Calculated properties

| compound | space group | system | functional | computed E_g [eV] | experiment |
|---|---|---|---|---|---|
| ZrSnTe4 | #36 | - | HSE06 hybrid DFT | 0.6 | - |
| Ta2Sn3SSe9 | #156 | - | r2SCAN+rVV10 | 0.0 | - |
| YP5 | P21/m | +2% uniaxial strain along [100] | r2SCAN meta-GGA | 0.3 | - |
| Pb4SnSe2Te3 | #166 | +0.75% biaxial strain in the (0001) plane | GW (G0W0@r2SCAN) | 0.6 | - |
| NaAuO2 | Cmcm | - | DFT-LDA | 1.0 | - |
| Ba2SnTiO6 | #225 | -4.5% uniaxial strain along [110], other dimensions held | HSE06 hybrid DFT | 4.9 | - |
| infinite-layer SrCuO2 | P4/mmm | +1.5% uniaxial strain along [001] | HSE06 hybrid DFT | 0.0 | unstrained SrCuO2 (Cmcm): band gap = 1.42 eV (single crystal, 300 K, polarized absorption) |
| SrPb5Te6 | #12 | - | revPBE0 | 2.2 | - |
| ordered AlAs0.8Sb0.2 | #82 | +2.25% uniaxial strain along [001], other dimensions held | HSE06 hybrid DFT | 2.0 | - |
| Cs2FeF5 | #123 | - | r2SCAN meta-GGA | 2.3 | - |
| BaPb3 | #221 | - | SCAN | 0.0 | BaPb3 (R-3m): band gap = 0 eV (a metal, no gap) |
| ZnAsP | I212121 | - | DFT (PBEsol) | 0.5 | - |